Calculated properties

* PtIrNi2Al4 [Pmm2, orthorhombic]: PBEsol V/N 12.9 Å^3/atom
* RbMnBi [P4/nmm]: r2SCAN+rVV10 V/N 33.0 Å^3/atom
* Ba4SiGe3 [Cm]: MACE-MPA-0 (machine-learned potential) V/N 33.2 Å^3/atom
* CsLaPb2O6 [P4/mmm, tetragonal]: SevenNet-0 (machine-learned potential) V/N 16.2 Å^3/atom
* ordered Rb0.5K0.5Cu2Cl2I [Pm, monoclinic], +3% biaxial strain in the (100) plane: PET-OMat-S (machine-learned potential) V/N 28.1 Å^3/atom
* ZrNb3Si2 [Fmm2, orthorhombic]: SOGGA11 V/N 17.1 Å^3/atom
* ordered Ga0.5Al0.5P0.5As0.5 [Pmm2, orthorhombic], at 3 GPa: SevenNet-0 (machine-learned potential) V/N 21.3 Å^3/atom
* Ti3Pd5 [P4/mmm, tetragonal]: HSE12s+SOC V/N 15.2 Å^3/atom
* GeSb4Se7 [P-3m1, trigonal], +1.5% uniaxial strain along [1-100]: rev-vdW-DF2 V/N 26.4 Å^3/atom
* NaSc2NbO6 [R3, rhombohedral]: r2SCAN V/N 12.1 Å^3/atom
* Hf3Nb4N7 [R-3m], at 6 GPa: PET-OMat-S (machine-learned potential) V/N 11.1 Å^3/atom
* ordered AlAs0.4Sb0.6 [R-3m, rhombohedral], -1% uniaxial strain along [0001]: r2SCAN V/N 21.2 Å^3/atom
* MgGa2GeN4 [I-42m, tetragonal]: PBEsol (remark: doubtful: it relaxed to a cell whose proportions differ from the given one's by over 8%) V/N 11.5 Å^3/atom
* UCu2Si2 [P4/nmm, tetragonal], +3% biaxial strain in the (100) plane: PBEsol V/N 15.6 Å^3/atom [observed: unstrained UCu2Si2 (I4/mmm): volume 15.75 Å³/atom (diffraction)]
* Cd3BiCl3 [Pm]: r2SCAN+D4 (remark: doubtful: the cells may differ in a second way, such as a distortion that only some of them made, so their differences needn't come from the stated change) V/N 31.6 Å^3/atom
* FeIn2SnO6 [R-3, rhombohedral], spins alternating (10-11) planes: r2SCAN V/N 12.5 Å^3/atom